DFT results

IrS3Sc [C2/m] by r²SCAN+rVV10 => atomic volume 18.9 Å³ per atom
Fe2GaGe7Mg11Mn7O40RhTi [R3m] by r²SCAN+U => atomic volume 10.6 Å³ per atom
CoF6Zn2 [Pbcn] by r²SCAN+U+rVV10 => atomic volume 11.3 Å³ per atom
B3CoFe3 [Pmc21] by r2SCAN => atomic volume 8.5 Å³ per atom
O5RuTi2 [Pmn21] by r²SCAN+U => atomic volume 10.7 Å³ per atom
Bi2CMg5 [Cmcm] by r²SCAN+rVV10 => atomic volume 20.9 Å³ per atom
AgIn2Y2 [Cm] by r2SCAN => atomic volume 25.6 Å³ per atom
AgAu6Zn2Al [P4mm] by r²SCAN+rVV10 => atomic volume 16.2 Å³ per atom
MoSe4Tl2 [P-62m] by r2SCAN => atomic volume 28.7 Å³ per atom
Fe4N [Cmce] by r2SCAN => atomic volume 10.9 Å³ per atom [experiment: Fe4N (P-43m): volume = 10.89 Å³/atom (diffraction)]
Cr3S12Y2 [P-1] by HSE06 => atomic volume 20.7 Å³ per atom
LiPZn [F-43m] by LAK => atomic volume 16.0 Å³ per atom [experiment: volume = 16.08 Å³/atom (diffraction)]
GaSe [Pbca] by vdW-DF-cx => atomic volume 22.6 Å³ per atom [experiment: GaSe (P63/mmc): volume = 24.13 Å³/atom (diffraction)]
HfNi2O5 [Pnnm] by r²SCAN+U => atomic volume 9.5 Å³ per atom
N5Ti4Y [P21/m] by r2SCAN => atomic volume 10.4 Å³ per atom
VPS3 [R-3] by r²SCAN+rVV10 => atomic volume 19.2 Å³ per atom
MnRe [P-6m2], spin polarisation off by r2SCAN => atomic volume 12.8 Å³ per atom
GeNbO4 [P21/c] by r2SCAN => atomic volume 13.0 Å³ per atom
AgAl2Cr [Pmma] by r2SCAN => atomic volume 15.5 Å³ per atom
F7FeZr [C2/m] by r²SCAN+U+rVV10 => atomic volume 12.6 Å³ per atom
CrN3Zn2 [Cmc21] by r2SCAN => atomic volume 11.3 Å³ per atom
Cu3O3Sc [P2] by r2SCAN => atomic volume 12.3 Å³ per atom
AlSi3C3N [P3m1] by r2SCAN => atomic volume 10.4 Å³ per atom
Co2N3Sr2 [Pmmm] by r2SCAN => atomic volume 15.0 Å³ per atom
In3Li3Sn5 [P-42m] by r²SCAN+rVV10 => atomic volume 27.0 Å³ per atom
Fe3Ni2N [C2/m] by r2SCAN => atomic volume 10.6 Å³ per atom
LiTa5Tm [P4/nmm] by r2SCAN => atomic volume 20.0 Å³ per atom
MoNb7Te16Ti2 [P-6m2] by r2SCAN => atomic volume 26.1 Å³ per atom
Fe2PdS4 [Imma] by r²SCAN+rVV10 => atomic volume 17.2 Å³ per atom
CuF5Mg3Sb [P21] by r²SCAN+rVV10 => atomic volume 13.8 Å³ per atom
Hf12Zr3CrC16 [Im-3m] by r2SCAN => atomic volume 12.4 Å³ per atom
FeO5PdSb [P2/m] by r²SCAN+U+rVV10 => atomic volume 11.3 Å³ per atom